Simulation summary

Q: What does r2SCAN give for Cd2V2O7 (C2/m, monoclinic) (-2.4% (001) biaxial strain)?
A: The calculated band gap is 2.77 eV.

Task: estimate the rSCAN result for 1T-PdTe2 (at 3 gigapascals) (remark: doubtful).
Answer: average vF 6.536 10⁵ m/s

Q: What does PBE give for VGeSi (F222, orthorhombic)?
A: The a is 4.685 Å, the unit cell dimension b is 8.279 Å, the unit-cell edge length c is 8.546 Å, the mass density is 6.079 g/cc, the mean nearest-neighbour (NN) spacing is 2.523 Å and the smallest first-neighbour distance of germanium is 2.514 Å.

Task: estimate the HSE06@PBE result for ordered CdSe0.5Te0.5 (P3m1, trigonal) (+2.4% biaxial strain parallel to (0001), zero out-of-plane strain).
Answer: calculated band gap 0.78 eV

Q: What does WC give for TiW (Cmmm, orthorhombic)?
A: The D(E) averaged from about 0.2 eV below to about 0.2 eV above EF is 1.351 states/eV per atom and the average vF is 4.153 10⁵ m/s.

Task: estimate the PBEsol result for a sheet of BiSb3Te6.
Answer: valence band maximum below the vacuum level 4.55 eV

Q: What does PBEsol give for PtPdGe (I-4m2, tetragonal)?
A: The basal-plane ρλ is 17.59 10⁻¹⁶ Ω m² and the ρλ along the c-axis is 6.541 10⁻¹⁶ Ω m².

Task: estimate the LDA result for IrPtCo2Cu2 (P3m1, trigonal) (uniaxial strain ∥ [0001]: +1%).
Answer: calculated band gap 0.00 eV

Task: estimate the LDA (VWN) result for CdI2-type VTe2.
Answer: D(E) averaged from about 0.2 eV below to about 0.2 eV above EF 0.895 states/eV per atom, average vF 2.895 10⁵ m/s and largest local spin magnetic moment μ_spin 0.001 Bohr magnetons

Q: What does PBE+D3(BJ) give for GeSSe (P6_3mc, hexagonal)?
A: The mass density is 4.885 g/cc, the mean nearest-neighbour (NN) spacing is 2.481 Å, the a is 3.505 Å, the unit-cell edge length c is 11.74 Å and the average Ge-site bond length (6 nearest neighbors) is 2.495 Å.
In experiments on GeSSe (α), the density is 4 g/cm³.

Task: estimate the r2SCAN result for MgAl2 (Cmcm).
Answer: D(E) averaged from about 0.4 eV below to about 0.4 eV above EF 0.380 states/eV per atom and energy difference ΔE with respect to the I4/mmm ordered configuration -0.749 meV per atom

Q: What does GFN1-xTB (tight binding) give for W2TiMoSe8 (Pmm2, orthorhombic) (at 0.5 gigapascals)?
A: The D(E) averaged from about 0.4 eV below to about 0.4 eV above EF is 0.405 states/eV per atom.

Task: estimate the MACE-MPA-0+D3(BJ) (machine-learned potential) result for wurtzite CdS (uniaxial strain ∥ [11-20]: +3%) (remark: without LO-TO splitting).
Answer: highest-frequency Γ mode without LO–TO splitting 289 cm⁻¹
Experiment gives CdS (F-43m) a highest zone-centre phonon of 246 cm⁻¹ (film, 4.1 nm, 100 K, in situ resonant Raman).

Task: estimate the r2SCAN result for Nb3Mo3C4 (P4mm, tetragonal) (+1.6% (001) biaxial strain).
Answer: strain along the (001) plane normal -0.956 %

Q: What does PBE give for La3AgSiS7 (P6_3, hexagonal) (-1.5% biaxial strain parallel to (0001), zero out-of-plane strain)?
A: The mean nearest-neighbour (NN) spacing is 2.428 Å, the smallest first-neighbour distance of lanthanum is 2.897 Å and the maximum distance from La to its first-shell neighbors is 3.704 Å.

Q: What does PBEsol give for MnS (R-3m, rhombohedral) (+3.6% (0001) biaxial strain) (remark: doubtful)?
A: The total energy per atom referenced to zero strain is 16.63 meV per atom.

Task: estimate the PBE result for ZrTi2NbSi8 (Amm2, orthorhombic).
Answer: calculated band gap 0.00 eV

Task: estimate the MACE-MPA-0 (machine-learned potential) result for Sc2RuBiO6 (R3, rhombohedral).
Answer: C44 47.00 GPa, Voigt-Reuss-Hill Poisson ratio ν_VRH 0.362, isotropic aggregate VP 5.496 km s⁻¹, transverse acoustic velocity vT in polycrystalline form 2.558 km s⁻¹ and Debye characteristic temperature from elastic data 366.2 K

Task: estimate the LDA result for LiLaSb2O7 (I-4m2, tetragonal) (-3% (001) biaxial strain).
Answer: total energy per atom referenced to zero strain 12.88 meV per atom and avg. in-plane stress (+ = tension) -4.822 GPa

Task: estimate the rVV10 result for Si5C4Ge (P3m1).
Answer: a 3.080 Å, unit-cell edge length c 16.15 Å, mass density 3.267 g/cc and mean nearest-neighbour (NN) spacing 1.957 Å

Task: estimate the PET-MAD-S 1.6 (machine-learned potential) result for YAg4In (F-43m) (-1.5% biaxial strain in the (001) plane).
Answer: total energy per atom referenced to zero strain 3.243 meV per atom and avg. in-plane stress (+ = tension) -1.759 GPa

Q: What does PBE give for beta-Sn3N4 (remark: doubtful: the gap is so narrow that the bands may be inverted)?
A: The hole effective mass mh* harmonically averaged over directions is 3.229 mₑ.

Q: What does PBEsol give for Cd4SiS6 (Cc, monoclinic) ([010]–[001] shear strain: +4.5%)?
A: The mean nearest-neighbour (NN) spacing is 2.340 Å, the smallest first-neighbour distance of silicon is 2.109 Å and the maximum distance from Si to its first-shell neighbors is 2.144 Å.

Q: What does r2SCAN give for PbZrO3 (Amm2, orthorhombic)?
A: The a is 4.137 Å, the unit cell dimension b is 5.896 Å, the unit-cell edge length c is 6.023 Å, the mass density is 7.831 g/cc and the mean nearest-neighbour (NN) spacing is 2.101 Å.
Measurements on it find a = 4.134, b = 5.89, c = 5.897 Å (diffraction, on the paper's own axes). Measurements on PbZrO3 (Pbam) find a density of 8.3 g/cm³.

Q: What does LDA give for Pb2SbTaO6 (P4/mmm)?
A: The calculated band gap is 0.00 eV.

Q: What does PBEsol give for InGaScAlO6 (Cm, monoclinic) (+1.2% (001) biaxial strain)?
A: The hole effective mass mh* harmonically averaged over directions is 2.642 mₑ, the total energy per atom referenced to zero strain is 2.891 meV per atom and the avg. in-plane stress (+ = tension) is 3.521 GPa.

Task: estimate the PBEsol result for ordered Ge1.5Si1.5C (Pmm2, orthorhombic) (+1.2% (001) biaxial strain).
Answer: a 3.458 Å, unit cell dimension b 3.621 Å, unit-cell edge length c 20.22 Å, mass density 4.278 g/cc, mean nearest-neighbour (NN) spacing 2.109 Å and smallest first-neighbour distance of germanium 2.100 Å

Task: estimate the PW91 result for CoNiRh4S8 (F-43m).
Answer: D(E) averaged from about 0.4 eV below to about 0.4 eV above EF 0.617 states/eV per atom, spin polarization P close to the Fermi level 0.30 % and largest local spin magnetic moment μ_spin 0.823 Bohr magnetons

Q: What does r2SCAN give for SrMn2BiO6 (I4mm, tetragonal) (ferromagnetic) (remark: doubtful: it includes the strain energy of another functional's geometry)?
A: The E_f is -2.15 eV per atom.

Q: What does MACE-MPA-0+D3(BJ) (machine-learned potential) give for Cs2Sn2Cl3Br3 (P-4m2) (+3.6% uniaxial strain along [100], other dimensions held)?
A: The total energy per atom referenced to zero strain is 6.733 meV per atom and the applied uniaxial stress (σ > 0 for tension) is 1.532 GPa.

Q: What does MACE-MPA-0 (machine-learned potential) give for Au2ZnSnS4 (I-42m, tetragonal)?
A: The atomic volume is 23.2 Å^3/atom.

Q: What does LAK give for ordered BaSnSe1.5Te1.5 (P-6m2, hexagonal) (at 2 gigapascals)?
A: The atomic volume is 32.9 Å^3/atom.